First-principles data

L12 Ni<sub>3</sub>Si, Re dopant on a Si site (Re<sub>Si</sub>), substituted fraction x = 1/8 / HISS / mean density of states in a window of roughly ±0.4 eV centred on E<sub>F</sub>: 0.297 states/eV per atom
Ta6FeAlGa (P-6) / GGA-PBEsol / mean density of states in a window of roughly ±0.4 eV centred on E<sub>F</sub>: 0.645 states/eV per atom
ReMo₃S₆Te₂ (Pmm2), neutral point defect Te_S (site 3 of 3), 24-atom supercell / GAM / mean density of states in a window of roughly ±0.4 eV centred on E<sub>F</sub>: 0.263 states/eV per atom
Hf<sub>4</sub>PdGa (P4/mcc), Ag dopant on a Pd site (Ag<sub>Pd</sub>), substituted fraction x = 1/4 / r²SCAN / mean density of states in a window of roughly ±0.4 eV centred on E<sub>F</sub>: 0.964 states/eV per atom
Ti<sub>5</sub>V<sub>3</sub>Al<sub>2</sub>N<sub>6</sub> (P3m1) / vdW-DF / mean density of states in a window of roughly ±0.4 eV centred on E<sub>F</sub>: 0.542 states/eV per atom
CoAl5 (I4/mcm), neutral Co vacancy, 24-atom cell / AM05 / mean density of states in a window of roughly ±0.4 eV centred on E<sub>F</sub>: 0.349 states/eV per atom
FeNi<sub>3</sub> (Fmmm) / GGA-PBEsol / mean density of states in a window of roughly ±0.4 eV centred on E<sub>F</sub>: 0.858 states/eV per atom / spin polarization near the Fermi level: -54.42 % / largest single-site spin moment (m<sub>max</sub>): 2.821 Bohr magnetons [observed: FeNi3 (Pm-3m): ordered moment 2.97 μB (for Fe, neutron diffraction)]
Co2AlSi2 (P-3m1), V substituting for Al, 1 in 6 / HSEsol / mean density of states in a window of roughly ±0.4 eV centred on E<sub>F</sub>: 0.179 states/eV per atom
Nb<sub>3</sub>Cr<sub>5</sub>N<sub>4</sub> (P4mm) / BEEF-vdW (remark: doubtful) / mean density of states in a window of roughly ±0.4 eV centred on E<sub>F</sub>: 0.403 states/eV per atom / spin polarization near the Fermi level: -5.47 % / largest single-site spin moment (m<sub>max</sub>): 2.349 Bohr magnetons
Y2AgZn4Al3 (P-4m2), neutral Al vacancy (4-fold site), 30-atom cell / LDA / mean density of states in a window of roughly ±0.4 eV centred on E<sub>F</sub>: 0.462 states/eV per atom
Y<sub>2</sub>CoGa<sub>2</sub> (C2/m) / optPBE-vdW / mean density of states in a window of roughly ±0.4 eV centred on E<sub>F</sub>: 0.839 states/eV per atom
4H(b)-TaSe<sub>2</sub>, Ga dopant on a Ta site (Ga<sub>Ta</sub>) (site 2 of 2), substituted fraction x = 1/12 / GGA-PBEsol / mean density of states in a window of roughly ±0.4 eV centred on E<sub>F</sub>: 0.541 states/eV per atom
SrZn<sub>4</sub>Si<sub>3</sub> (P4/mmm), neutral Zn self-interstitial (Zn<sub>i</sub>), 32 atoms/cell / LDA / mean density of states in a window of roughly ±0.4 eV centred on E<sub>F</sub>: 0.228 states/eV per atom
Pt<sub>5</sub>Pd<sub>3</sub> (R-3m) / WC / mean density of states in a window of roughly ±0.4 eV centred on E<sub>F</sub>: 1.612 states/eV per atom
Zn<sub>2</sub>CdInGa<sub>2</sub> (P4mm) / r²SCAN / mean density of states in a window of roughly ±0.4 eV centred on E<sub>F</sub>: 0.348 states/eV per atom
Ca<sub>3</sub>Cu<sub>2</sub>O<sub>4</sub>Br<sub>2</sub> (I4/mmm) / LDA / mean density of states in a window of roughly ±0.4 eV centred on E<sub>F</sub>: 0.150 states/eV per atom